Simulation summary

formula & space group & case & functional & remark & result & measured \\
\hline
V7Cu & Im-3m & - & PET-OMAD-S (machine-learned potential) & without LO-TO splitting & highest zone-center phonon frequency 293 cm-1 & - \\
MgHg2Be2Te5 & Imm2 & - & DFT-HSE06 & - & computed smallest direct gap 1.373 eV & - \\
beta-Lu2Si2O7 & - & - & r²SCAN+D3(BJ)-ATM & - & volume 12.5 Å³/atom & volume 12.51 Å³/atom (293 K, diffraction) \\
tetragonal YWO4 & I4_1/a, no. 88 & - & DFT-PBEsol & - & formation energy -2.72 eV/atom & - \\
rhombohedral Ga4AlInN6 & R3, no. 146 & - & DFT-HSE06 & - & mean electron effective mass 0.20 m_e & - \\
monoclinic SnGe & C2/m, no. 12 & - & DFT-r2SCAN & - & density of states within about 0.2 eV of the Fermi level 0.401 states/eV per atom & - \\
tetragonal Co2CuAl & P4/mmm, no. 123 & - & DFT-r2SCAN & - & net magnetic moment 0.65 μB/atom & - \\
tetragonal Ti2MnRh2AuGa2 & P-4m2, no. 115 & - & DFT-PBEsol & without LO-TO splitting & highest zone-center phonon frequency 283 cm-1 & - \\
hexagonal Ta2CoAl3 & P6_3/mmc, no. 194 & - & DFT-HSE06 & - & density of states within about 0.4 eV of the Fermi level 0.445 states/eV per atom & - \\
Ge3Cl8 & F-43c & at 2 GPa & r²SCAN+D3(BJ) & - & hole mass (harmonic mean over directions) 4.092 m_e & - \\
hexagonal EuHgPb & P6_3mc, no. 186 & - & HISS & - & density of states within about 0.2 eV of the Fermi level 0.086 states/eV per atom; spin polarisation near the Fermi level 50.42 %; largest spin moment on one atom 7.002 μB & - \\
orthorhombic Mn3Co3Ni2 & Immm, no. 71 & +3% equibiaxial strain in (100) & HSE12s & - & density of states within about 0.2 eV of the Fermi level 0.517 states/eV per atom; spin polarisation near the Fermi level -62.78 %; largest spin moment on one atom 3.868 μB & - \\